TiCa₂SiO₆ [Fm-3m], +1.5% biaxial strain in the (001) plane; PBEsol; volume 10 Å³/atom [experiment: unstrained TiCa2SiO6 (Fm-3m): volume = 10.17 Å³/atom (diffraction)]
Mg₂HgSTe₂ [P3m1]; PBE; calculated band gap 0.3 eV
ordered Cd₀.₅Hg₀.₅S₀.₅Se₀.₅ [P3m1], +1% biaxial strain in the (0001) plane; Stillinger-Weber (force field) (remark: without LO-TO splitting); highest zone-center phonon 353 cm-1
W₃TaTi₂ [P3m1], +1.6% biaxial strain in the (0001) plane; rVV10; density of states within about 0.2 eV of the Fermi level 1.156 states/eV per atom; energy relative to the unstrained cell 8.740 meV/atom; mean in-plane stress, positive in tension 5.155 GPa
ZnTe, -1.5% uniaxial strain along [110]; MACE-MPA-0 (machine-learned potential); volume 30 Å³/atom [experiment: unstrained ZnTe (F-43m): volume = 28.22 Å³/atom (diffraction)]
MnCoNi6 [P4/mmm]; PET-OMat-S (machine-learned potential); formation energy -0.1 eV/atom
BiNaO₃ [R3c]; r2SCAN; volume 13 Å³/atom [experiment: BiNaO3 (R-3): volume = 14.30 Å³/atom (diffraction)]
Y₂GeSiO₇ [Cm], -1.5% biaxial strain in the (010) plane; MACE-MPA-0 (machine-learned potential); energy relative to the unstrained cell 3.790 meV/atom; mean in-plane stress, positive in tension -2.897 GPa
MoAl [Cmmm], on the lattice of TiMo; PBEsol (remark: doubtful); density of states within about 0.2 eV of the Fermi level 0.666 states/eV per atom
ScLiCu₂F₆ [Fm-3m], at 6 GPa; HSE03; calculated band gap 2.3 eV
Co₃Lu₃Sb₄ [I-43d]; PBE; formation energy -0.6 eV/atom
TaAlO₄ [Cmmm]; PBE; calculated band gap 1.9 eV
ordered GeS₀.₇₅Se₁.₂₅ [C2], -2% biaxial strain in the (001) plane; PBE0@PBE; calculated smallest direct gap 3.517 eV
SnCo₄Li₃O₈ [C2/m]; r2SCAN; magnetic moment 0.3 μB/atom
Au2ClBr [Amm2]; r2SCAN; density of states within about 0.2 eV of the Fermi level 0.147 states/eV per atom
In₄CuPd [I422]; PBE (remark: doubtful: the k-mesh, or the interpolation on it, may be too coarse); density of states within about 0.2 eV of the Fermi level 0.384 states/eV per atom
Zn₂CdSe₃ [P3m1]; PBEsol; hole mass (harmonic mean over directions) 0.205 m_e
m-ZrO₂, -2.25% biaxial strain in the (010) plane, other dimensions held; LDA; hole mass (harmonic mean over directions) 1.512 m_e; energy relative to the unstrained cell 13.34 meV/atom; mean in-plane stress, positive in tension -8.331 GPa
TcN [P63/mmc]; SCAN; density of states within about 0.2 eV of the Fermi level 0.624 states/eV per atom; mean Fermi velocity 5.569 10⁵ m/s
Ni₂Pt [P-3m1]; r2SCAN; magnetic moment 0.6 μB/atom
In₃Lu [Pm-3m]; PBE; bulk modulus 54 GPa
ordered Si₀.₅Sn₀.₅ [Imm2], +2.4% biaxial strain in the (001) plane, other dimensions held; GFN1-xTB (tight binding); energy relative to the unstrained cell 13.47 meV/atom; mean in-plane stress, positive in tension 3.132 GPa
NbNaF₃ [Pm-3m], at 12 GPa; PET-OMat-S (machine-learned potential); volume 15 Å³/atom
InGaS2 [R3m], on the lattice of InGaSe2; PBE+D3(BJ); bulk modulus 11 GPa
MgGaB2C2 [Pmm2]; PBEsol; volume 11 Å³/atom
ordered MgSn₀.₅Si₀.₅N₂ [I-4], +1% biaxial strain in the (001) plane; PET-OMAD-S+D3(BJ) (machine-learned potential); volume 12 Å³/atom
3R-GaSe; LDA; volume 24 Å³/atom [experiment: GaSe (P63/mmc): volume = 24.13 Å³/atom (diffraction)]
β-MgCl₂ [P-3m1]; PBE+D4; volume 22 Å³/atom [experiment: volume = 22.68 Å³/atom (diffraction)]
AgCoRu₂ [Pmmm]; MACE-MPA-0 (machine-learned potential); shear modulus (Hill average) 67.52 GPa; Young's modulus (Hill average) 179.7 GPa; Poisson's ratio (Hill average) 0.331; longitudinal speed of sound in a polycrystal 4.974 km/s; transverse speed of sound in a polycrystal 2.500 km/s; elastic Debye temperature 344.9 K
LaMnGa2 [P4/mmm]; PBE; density of states within about 0.2 eV of the Fermi level 0.814 states/eV per atom; mean Fermi velocity 3.056 10⁵ m/s; spin polarisation near the Fermi level -35.49 %; largest spin moment on one atom 3.064 μB
ordered CuGa₀.₅Al₀.₅O₂ [P-3m1], +3% biaxial strain in the (0001) plane, other dimensions held; MACE-MPA-0 (machine-learned potential); energy relative to the unstrained cell 17.68 meV/atom; mean in-plane stress, positive in tension 8.086 GPa
RuHfSr₂O₆ [C2/m]; HSEsol; magnetic moment 0.2 μB/atom